First-principles data

r2SCAN, of the electrons alone, at long wavelengths predicts that CdMg2S3 (Cmc2_1, No. 36) has a n_max − n_min of 0.022 and a refractive index (RI) of 2.056.
r2SCAN, of the electrons alone, at long wavelengths predicts that Al7BN8 (Cm) has a n_max − n_min of 0.037 and a refractive index (RI) of 2.084.
HSE06, on the structure from r2SCAN, of the electrons alone, at long wavelengths gives NpCdO4 (C2/m, No. 12) a n_max − n_min of 0.440 and a refractive index (RI) of 2.363.
r2SCANh, of the electrons alone, at long wavelengths predicts that Ga2Mg2SrN4 (Cm, No. 8) has a n_max − n_min of 0.039 and a refractive index (RI) of 2.277.
In experiments on Ge3N4 (Fd-3m), the refractive index is 2.4 (Brillouin scattering combined with laser ultrasonics). r2SCAN, of the electrons alone, at long wavelengths predicts that γ-Ge3N4 (Fd-3m) has a n_max − n_min of 0.000 and a refractive index (RI) of 2.512.
r2SCANh, of the electrons alone, at long wavelengths predicts that TlKBr4 (Pnna, No. 52) has a n_max − n_min of 0.029 and a refractive index (RI) of 1.784.
HSE06, of the electrons alone, at long wavelengths predicts that Nb6Sr14O29 (P1, No. 1) has a n_max − n_min of 0.031 and a refractive index (RI) of 1.866.
r2SCAN0, of the electrons alone, at long wavelengths predicts that CaKBO3 (C2/c, No. 15) has a n_max − n_min of 0.052 and a refractive index (RI) of 1.607.
r2SCANh, of the electrons alone, at long wavelengths gives Al2InP3 (Cc, No. 9) a n_max − n_min of 0.020 and a refractive index (RI) of 2.774.
Experiment gives SrSiO3 (monoclinic) a refractive index of 1.637 (at 589 nm, larger of two listed indices). PBE0, of the electrons alone, at long wavelengths gives SrSiO3 (P-1, No. 2) a n_max − n_min of 0.029 and a refractive index (RI) of 1.626.
Experiment gives TiZn2O4 (Fd-3m) a refractive index of 2.17 (at 589 nm). HSE06, of the electrons alone, at long wavelengths gives TiZn2O4 (P4_322, No. 95) a n_max − n_min of 0.006 and a refractive index (RI) of 2.083.
r2SCANh, of the electrons alone, at long wavelengths gives Ti2SrO5 (Pnma, No. 62) a n_max − n_min of 0.039 and a refractive index (RI) of 2.015.
r2SCAN, of the electrons alone, at long wavelengths gives Pb7SnTe8 (Fm-3m) a n_max − n_min of 0.000 and a refractive index (RI) of 5.047.
As measured, AgGaTe2 (I-42d) has a size of the birefringence of 0.038 (at 1300 nm) and a refractive index of 3.3 (chalcopyrite). r2SCAN, of the electrons alone, at long wavelengths predicts that AgGaTe2 (I-42d) has a n_max − n_min of 0.034 and a refractive index (RI) of 3.160.
r2SCAN, of the electrons alone, at long wavelengths gives BeZn3Te4 (P-43m, No. 215) a n_max − n_min of 0.000 and a refractive index (RI) of 2.754.
Experiment gives InPO4 (Cmcm) a refractive index of 1.608 (orthorhombic, least principal value). HSE06, of the electrons alone, at long wavelengths predicts that CrVO4-type InPO4 (Cmcm) has a n_max − n_min of 0.023 and a refractive index (RI) of 1.710.